Calculated properties

Mo6Cu7 [R-3m], +3% biaxial strain in the (0001) plane, other dimensions held
functional: EAM (force field)
strain energy E_s: 32.09 meV/atom
mean in-plane stress σ_∥ (positive = tensile): 11.68 GPa

zinc oxide [P6₃mc, hexagonal]
functional: LAK
remark: doubtful: it includes the strain energy of another functional's geometry
formation energy from the elements: -1.8 eV/atom
lab value: ZnO (zincite, P63mc): formation enthalpy = -348.3 kJ/mol (298 K)

Bi₃SbS₃Te₃, 2D slab, biaxial in-plane strain ε = +1%
functional: DFT (PBE)
average distance from each atom to its closest neighbor: 2.931 Å
distance between the outermost atomic planes: 7.131 Å
shortest bond length from Te to its first coordination sphere: 3.007 Å
longest Te–neighbour distance in the first coordination sphere: 3.070 Å

cubic perovskite cesium cadmium fluoride [Pm3̄m, cubic], -1.6% (001) biaxial strain
functional: DFT (LDA)
strain energy E_s: 4.382 meV/atom
mean in-plane stress σ_∥ (positive = tensile): -2.690 GPa

YSc2N3 [P-3m1]
functional: DFT (r2SCAN)
average electron effective mass: 0.22 m_0

ordered Sn₀.₆₂₅Si₀.₃₇₅ [P4̄3m, cubic]
functional: PET-OMat-S (machine-learned potential)
incompressibility: 46 GPa

In₃Te₄ [R3̄m, rhombohedral], +1.6% (0001) biaxial strain
functional: PBE+D3(BJ)
density of electronic states g(E) within roughly 0.2 eV on either side of the Fermi level: 0.255 states/eV per atom
strain energy E_s: 3.454 meV/atom
mean in-plane stress σ_∥ (positive = tensile): 1.121 GPa

InAl₂N₃ [Cc, monoclinic], -0.75% (001) biaxial strain
functional: DFT (PBEsol)
longest In–neighbour distance in the first coordination sphere: 2.158 Å
strain component in the direction normal to (001): 0.490 %

ordered Cd₀.₅Zn₀.₅SnO₃ [R3, rhombohedral], [112̄0] axis strained uniaxially by -1%
functional: PET-OMAD-S (machine-learned potential)
strain energy E_s: 0.627 meV/atom
uniaxial stress (tension positive): -1.637 GPa

hexagonal boron nitride, +0.75% (0001) biaxial strain
functional: GW (G₀W₀@PBE)
calculated band gap: 5.0 eV
lab value: unstrained BN (hexagonal, P63/mmc): band gap = 6.4 eV (approximate)

wurtzite BeTe [P63mc]
functional: HSE06@PBE
calculated band gap: 2.9 eV
lab value: BeTe (F-43m): band gap = 2.8 eV (indirect)

Li₄CoF₇ [F4̄3m, cubic], +0.75% (001) biaxial strain
functional: DFT (PBE)
remark: doubtful
net magnetization: 0.3 μB per atom

CuZnO₂ [P3m1, trigonal], P = 12 GPa
functional: DFT (PBEsol)
mean atomic volume: 11 A^3/atom

Mn₂AuAl [Pmmm, orthorhombic], +0.75% (001) biaxial strain
functional: PET-OMat-S (machine-learned potential)
mean atomic volume: 15 A^3/atom

Au₉InSnSb [P4mm, tetragonal]
functional: DFT (PBEsol)
remark: doubtful: it includes the strain energy of another functional's geometry
formation energy from the elements: 0.0 eV/atom

YSc₄InN₆ [P4mm, tetragonal]
functional: PET-OMat-S (machine-learned potential)
minimum optical phonon frequency ω_min at the Γ point (imaginary modes negative): 93.32 cm⁻¹

3C-aluminum nitride, ε_biax = +2% in the (111) plane, all other strains zero
functional: MEAM (force field)
remark: without LO-TO splitting
ω_max(Γ): 743 cm⁻¹
lab value: AlN (F-43m): highest zone-centre phonon = 646 cm⁻¹ (film, infrared spectroscopic ellipsometry)

ScNbMo₂ [P2/m, monoclinic]
functional: DFT (PBEsol)
minimum optical phonon frequency ω_min at the Γ point (imaginary modes negative): 130.8 cm⁻¹

ordered TiSnS₂.₅Se₁.₅ [Pm, monoclinic], [100] axis strained uniaxially by -0.8%
functional: r2SCAN+D3(BJ)
remark: doubtful: the average over energy may be far from the value at the Fermi level itself, and can even change the other way
density of electronic states g(E) within roughly 0.4 eV on either side of the Fermi level: 0.198 states/eV per atom

PbGe9 [Imm2]
functional: DFT (LDA)
mean atomic volume: 24 A^3/atom

TlGaSb2 [P-4m2]
functional: SevenNet-l3i5 (machine-learned potential)
minimum optical phonon frequency ω_min at the Γ point (imaginary modes negative): 30.71 cm⁻¹

Co₂RuSi [Fm3̄m, cubic], with the lattice vectors of Co₂FeSi
functional: TPSS
net magnetization: 1.0 μB per atom

Al₃B₅N₄As₄ [Cm, monoclinic]
functional: DFT (PBE)
formation energy from the elements: -0.2 eV/atom

ordered In₀.₇₅Al₀.₂₅N [Pm, monoclinic], [100] axis strained uniaxially by +2%
functional: mBJ
calculated band gap: 1.3 eV